* Tl2NiMnCl6 (space group P4/mmm): r²SCAN+U calculated density 5.07 g/cm3, ΔE vs. competing phases 28 meV per atom
* rhombohedral Pb2CaTe3 (space group No. 167): r²SCAN+rVV10 calculated density 6.80 g/cm3, ΔE vs. competing phases 52 meV per atom, cohesive energy per atom 3.57 eV/atom
* rhombohedral YCs3F6 (space group No. 148): r²SCAN volume 23.9 A^3/atom [experimental value: YCs3F6 (I4/mmm): volume 23.21 Å³/atom (diffraction)]
* hexagonal Sn2Zr6Si (space group No. 189): r²SCAN volume 21.9 A^3/atom
* Cs2LiAuI6 (space group I4/mmm): r²SCAN calculated density 4.75 g/cm3, ΔE vs. competing phases 53 meV per atom, cohesive energy per atom 2.41 eV/atom
* tetragonal Ni2BeOF4 (space group No. 141): r²SCAN+U ΔEf -2.39 eV/atom
* tetragonal Mo2TaSi6 (space group No. 139): r²SCAN bulk modulus B0 209 GPa
* BaBeO2 (space group Cmce): r²SCAN shear modulus of elasticity 38 GPa, modulus of elasticity in tension 101 GPa
* monoclinic Hg3Cs2Ge2Te8 (space group No. 5): r²SCAN+rVV10 magnetic moment per atom 0.00 μB per atom
* CoMnO3(OH) (space group P21): r²SCAN+rVV10 calculated density 5.48 g/cm3, ΔE vs. competing phases 25 meV per atom, cohesive energy per atom 4.77 eV/atom
* cubic AlNi6MnH (space group No. 216): r²SCAN max. atomic moment 3.67 μ_B, magnetization 0.77 T, absolute spin polarisation at the Fermi level 37 %, ferromagnetic stabilization energy relative to the lowest competing magnetic order 173 meV per magnetic atom
* trigonal Re2NiO8 (space group No. 164): r²SCAN+U (remark: the magnetic order is undecided) max. atomic moment 1.73 μ_B, magnetization 0.13 T, ferromagnetic stabilization energy relative to the lowest competing magnetic order 0.0 meV per magnetic atom
* orthorhombic KB2H7 (space group No. 34): r²SCAN calculated energy band gap 6.83 eV
* monoclinic V2TiNa2O8 (space group No. 12): r²SCAN+rVV10 calculated density 3.55 g/cm3, ΔE vs. competing phases 124 meV per atom, cohesive energy per atom 5.66 eV/atom
* monoclinic V2SrO6 (space group No. 15): r²SCAN magnetic moment per atom 0.00 μB per atom
* tetragonal V2Ce3N6 (space group No. 139): r²SCAN calculated density 7.11 g/cm3, cohesive energy per atom 6.13 eV/atom, density of states at the Fermi level 0.40 per eV per atom
* hexagonal BiLi3 (space group No. 194): GGA-PBE volume 21.2 A^3/atom
* tetragonal MnSbO4 (space group No. 88): r²SCAN+rVV10 calculated energy band gap 0.51 eV
* monoclinic ScOF (space group No. 14): HSE06 calculated smallest direct gap 6.59 eV, calculated density 3.86 g/cm3, ΔE vs. competing phases -11 meV per atom
* hexagonal SnPdEr (space group No. 189): GGA-PBE volume 21.6 A^3/atom
* hexagonal PtSrSb (space group No. 187): r²SCAN ΔEf -1.08 eV/atom
* tetragonal Sn2In4AuAg2 (space group No. 139): r²SCAN magnetic moment per atom 0.00 μB per atom
* tetragonal Sn3PdBa (space group No. 107): GGA-PBE calculated density 7.14 g/cm3, ΔE vs. competing phases -68 meV per atom, cohesive energy per atom 3.67 eV/atom, density of states at the Fermi level 0.38 per eV per atom
* tetragonal VFeO4 (space group No. 109): r²SCAN+U calculated smallest direct gap 1.48 eV [experimental value: VFeO4 (P-1): optical gap 2.1 eV]